Compound, Space group, Case, Theory, Remark, Result, experiment
orthorhombic CrB, -, +2% [010] uniaxial strain, PBEsol, -, lowest optical phonon frequency at Γ (imaginary shown as negative) 277.6 cm⁻¹, -
cubic RbCl, Fm-3m, lattice fixed to that of KCl, PBEsol, doubtful, directionally averaged hole effective mass (harmonic mean) 1.323 m₀, -
cubic SnCu3Hf4O12, Im-3, -, PBEsol, -, net magnetization 0.1 μB/atom, -
tetragonal Ru2PtAgAl, I4mm, -, SevenNet-l3i5 (machine-learned potential), -, polycrystalline shear modulus in the Voigt-Reuss-Hill approximation 35.65 GPa; VRH-averaged elastic modulus E 99.85 GPa; elastic stiffness coefficient c11 215.7 GPa; elastic stiffness coefficient c12 153.4 GPa; elastic stiffness coefficient c13 158.8 GPa; elastic stiffness coefficient c33 164.1 GPa, -
tetragonal Cr6RuIrN2, P4/mmm, -, MACE-MPA-0 (machine-learned potential), -, formation energy per atom -0.3 eV/atom, -
tetragonal Ti2Pt2SiGe, P-4m2, "+1.6% biaxial strain parallel to (001), zero out-of-plane strain", PBE, -, avg. NN distance rNN 2.590 Å; d_min(Pt–first shell) 2.567 Å; longest Pt bond length in the first coordination shell 2.633 Å, -
rhombohedral SrMgSe2, R-3m, -1.5% (0001) biaxial strain, PET-OMat-S+D3(BJ) (machine-learned potential), without LO-TO splitting, ω_max(Γ) 266 cm⁻¹, -
rutile HfO2, -, -, PBEsol, -, polycrystalline shear modulus in the Voigt-Reuss-Hill approximation 103.0 GPa; VRH-averaged elastic modulus E 267.6 GPa; elastic stiffness coefficient c11 275.1 GPa; elastic stiffness coefficient c12 196.2 GPa; elastic stiffness coefficient c13 152.2 GPa, "HfO2 (P21/c): shear modulus = 109.2 GPa (powder, sonic resonance at room temperature); HfO2 (phase not stated): Young's modulus = 220 GPa"
monoclinic Sn7Ge3Si6, Pm, -1.5% (010) biaxial strain, PBEsol, -, average volume per atom 26 Å³ per atom, -
hexagonal Au2AlSn, P-6m2, -1.5% [0001] uniaxial strain, WC, -, density of states within about 0.2 eV of the Fermi energy 0.287 states/eV per atom; mean carrier speed at the Fermi energy 10.72 10⁵ m/s, -
orthorhombic FeCo2Pt, Pmmm, -, PBEsol, -, average volume per atom 12 Å³ per atom, -
tetragonal WMoCuAl5, P4/mmm, -0.8% (001) biaxial strain, PBE, -, E_strain 2.495 meV per atom, -
orthorhombic NbPt2, Immm, lattice fixed to that of VPt2, MACE-MPA-0 (machine-learned potential), without LO-TO splitting, ω_max(Γ) 234 cm⁻¹, -
monoclinic NaCrMoS4, P2/m, -, PBEsol, doubtful, density of states within about 0.2 eV of the Fermi energy 0.321 states/eV per atom; DOS spin polarization near EF -37.58 %; maximum spin magnetic moment on a single atom 2.426 Bohr magnetons, -
tetragonal Hf2GeTiO8, P-4m2, -, PBEsol, -, calculated electronic band gap 1.4 eV, -
anatase-type SnO2, -, -, LDA, -, mass density 6.194 g/cm³; avg. NN distance rNN 2.047 Å; lattice constant a 3.979 Å; unit-cell parameter c 10.21 Å; mean Sn-site bond distance (CN = 6) 2.055 Å, "SnO2 (cassiterite, P42/mnm): density = 6.95 g/cm³ (single crystal)"